First-principles data

Calculations on TaSi3C2Ge2 [Pm, #6] with r²SCAN yield an enthalpy of formation of 0.26 eV per atom. Calculations on Bi3Te2Se [P3m1] (-4.5% uniaxial strain along [1-100], other dimensions held) with PBE+D3(BJ) yield an E_strained − E_unstrained of 18.86 meV per atom and a uniaxial stress (tension positive) of -4.276 GPa. Calculations on NiCu2 [Fm-3m] with LDA yield an atomic volume of 12.6 Å³/atom. With PBE+rVV10L, we obtain for NbWHf2Ge8 [Pmmm, #47] (using the NbWMo2Ge8 cell parameters) a mean density of states in a window of roughly ±0.4 eV centred on EF of 0.401 states/eV per atom. Calculations on InGa3Se2S2 [P3m1] (-1.5% uniaxial strain along [1-100]) with MACE-MPA-0+D3(BJ) (machine-learned potential) yield an E_strained − E_unstrained of 1.356 meV per atom and a uniaxial stress (tension positive) of -1.184 GPa. With GGA-PBEsol, we obtain for CdZnGe2O6 [R3] an atomic volume of 10.7 Å³/atom. In the lab, AlTaO4 (C2/m) shows a volume of 11.73 Å³/atom (diffraction). Calculations on AlTaO4 [P-4m2] with GGA-PBEsol yield an atomic volume of 9.7 Å³/atom. Calculations on Mg6CdZnO8 [P4/mmm, #123] with GGA-PBE yield a hole eff. mass (directional harmonic avg.) of 0.643 m₀. Calculations on Mg3Li2Au [P-3m1, #164] (biaxial ε∥ = -0.75%, (10-10) plane) with GGA-PBEsol yield a calculated energy gap of 0.00 eV. With GGA-PBEsol, we obtain for Ti2PtZn [P4/mmm, #123] an enthalpy of formation of -0.54 eV per atom. Calculations on Mo2SeTe3 [P3m1, #156] (biaxial ε∥ = -2.25%, (0001) plane) with HSE06@PBE yield a calculated minimum direct band gap of 1.389 eV. With SevenNet-l3i5 (machine-learned potential), we obtain for Ba3ZrSn2O9 [P-3m1, #164] an atomic volume of 14.9 Å³/atom. With LDA, we obtain for Cu3Al [P-3m1] (at 2 GPa) an atomic volume of 11.7 Å³/atom. With HSE06, we obtain for ScAl3N4 [P-43m] (on the lattice of GaAl3N4) a calculated minimum direct band gap of 4.970 eV. Calculations on La4Al3FeO12 [Im-3m, #229] with r²SCAN (remark: doubtful) yield a mean density of states in a window of roughly ±0.4 eV centred on EF of 0.192 states/eV per atom and an electron spin polarization in an energy window around EF of -100 %. With GGA-PBE, we obtain for CrMoN2 [P-3m1, #164] (at p = 2 GPa) (remark: doubtful) a mean density of states in a window of roughly ±0.2 eV centred on EF of 0.675 states/eV per atom and an average vF of 4.401 10⁵ m/s. Calculations on Pt2GePb [Pmn2_1, #31] with GGA-PBE yield an enthalpy of formation of -0.30 eV per atom. Calculations on LuSc5Ta2O14 [C2, #5] (+3.6% biaxial strain in (001), no Poisson relaxation) with GGA-PBEsol yield a calculated energy gap of 3.44 eV. With MACE-MPA-0 (machine-learned potential), we obtain for Al2SeS [P3m1, #156] (ordered P3m1 structure with 0% unlike-atom pairs) (remark: doubtful: it includes the strain energy of another functional's geometry) a total energy with respect to the P-6m2 configuration with 33% unlike-atom pairs of -3.922 meV per atom. Calculations on MgZn6Se7 [R3m, #160] (+1.6% biaxial strain in (0001), no Poisson relaxation) with PBE+D3(BJ) yield a hole eff. mass (directional harmonic avg.) of 0.301 m₀. Calculations on Bi2Pd [I4/mmm] with PBE+D3(BJ) yield a softest optical mode frequency at q = 0 (negative if unstable) of 43.88 cm-1. With LDA, we obtain for MoSeS [C2/m, #12] (biaxial ε∥ = +1%, (100) plane) (remark: doubtful) a conduction-band effective mass of 0.63 m₀. With r²SCAN, we obtain for Na3Sb [Pmm2, #25] (uniaxial strain ε = +1.6% along [010]) an E_strained − E_unstrained of 1.407 meV per atom and a uniaxial stress (tension positive) of 0.768 GPa. With r²SCAN, we obtain for Zr5CN4 [C2/m, #12] (+3% biaxial strain in (100), no Poisson relaxation) a mean density of states in a window of roughly ±0.2 eV centred on EF of 0.294 states/eV per atom and a mean in-plane stress σ∥ (positive = tensile) of 15.96 GPa.